First-principles data

Formula	Symmetry	Case	Theory	Remark	Result	lab value
triclinic NiOSSn	P-1, #2	-	DFT (r2SCAN)	-	m<sub>e</sub>* 1.10 m_e	-
cubic Cu<sub>7</sub>LaO<sub>12</sub>	Im-3, #204	300 K	DFT (r2SCAN)	-	median mean free path Λ of thermal energy carriers 120 nm; median speed of heat-carrying phonons 3.6 km/s; median heat-carrier lifetime 23 ps	-
tetragonal Bi<sub>2</sub>Ca<sub>2</sub>SSr<sub>2</sub>	I4/mmm, #139	-	HSE06 + SOC	-	thermopower S (undoped, T = 900 K) -65 μV K⁻¹	-
Cs2Au2ThSe4	C2/m	-	r2SCAN+rVV10	-	gold electric field gradient (V<sub>zz</sub>) 31.8 ×10²¹ V/m²; asymmetry parameter η of the Au EFG tensor 0.23	-
trigonal AcCrO<sub>6</sub>Os	P312, #149	-	r2SCAN+U	-	osmium electric field gradient (V<sub>zz</sub>) -19.9 ×10²¹ V/m²; asymmetry parameter η of the Os EFG tensor 0.20; magnitude of e²qQ/h at the Os site 413 MHz; highest Os NQR frequency 208 MHz	-
LiNbO3-type O<sub>3</sub>TiZn	-	interstitial Zn, defect formation energy minimized over growth conditions	r2SCAN with HSE06 band edges	further charges may be stable	formation energy with the Fermi level at midgap 0.16 eV	-
orthorhombic CsCuS<sub>3</sub>Zr	Cmcm, #63	geometry: r2SCAN	G₀W₀@r2SCAN	-	calculated band gap 1.7 eV	band gap = 1.42 eV (diffuse reflectance)
hexagonal Mg<sub>2</sub>O<sub>8</sub>Ti<sub>3</sub>	P6<sub>3</sub>mc, #186	interstitial O	hybrid DFT (HSE06)	-	(4+/3+) charge transition level above the VBM 1.14 eV; (4+/3+) charge transition level below the CBM 3.25 eV	-
tetragonal B<sub>2</sub>CoIrY	I-4m2, #119	-	DFT (r2SCAN)	-	iridium electric field gradient (V<sub>zz</sub>) 23.9 ×10²¹ V/m²; asymmetry parameter η of the Ir EFG tensor 0.00; magnitude of e²qQ/h at the Ir site 471 MHz; highest Ir NQR frequency 235 MHz	-
TaP(001) (I4<sub>1</sub>md) covered by Fe<sub>4</sub>N(100) (Pm-3m)	-	-	r2SCAN+rVV10	the work of separation and contact potential missed their lab checks	ideal work of separation (W<sub>sep</sub>) 3.88 J/m2; shortest interfacial contact distance 2.22 Å; work function of Fe<sub>4</sub>N minus that of TaP 0.04 eV	-
hexagonal Ca<sub>2</sub>P<sub>3</sub>Sr<sub>3</sub>	P6<sub>3</sub>/mcm, #193	-	r2SCAN+rVV10	-	calculated band gap 0.7 eV	-
tetragonal FeIr<sub>2</sub>Rh	I4/mmm, #139	193Ir nuclear gamma resonance (NGR) spectrum	DFT (r2SCAN)	-	Mössbauer quadrupole splitting of iridium 0.64 mm/s; iridium electric field gradient (V<sub>zz</sub>) 4.14 ×10²¹ V/m²; asymmetry parameter η of the Ir EFG tensor 0.00	-
Ba3Gd2IrO9	P-3m1	-	DFT (r2SCAN)	-	magnitude of e²qQ/h at the Ir site 30.0 MHz; highest Ir NQR frequency 15.0 MHz	-
Y<sub>3</sub>Al<sub>5</sub>O<sub>12</sub>(110) (Ia-3d) covered by TiAlN<sub>2</sub>(001) (P4/mmm) [rock salt (100)]	-	-	r2SCAN+rVV10	this method failed a lab check: work of separation	ideal work of separation (W<sub>sep</sub>) 1.84 J/m2	-
tetragonal CoMoTaTi	P4mm, #99	-	r2SCAN + SOC	-	MAE per unit volume 0.60 MJ/m³; magnetic anisotropy energy (MAE) 0.23 meV per magnetic atom	-
orthorhombic CaSb<sub>2</sub>SrZn	Cmc2<sub>1</sub>, #36	-	r2SCAN+rVV10 and r2SCAN	-	h⁺ polaron eff. mass 0.35 m_e	-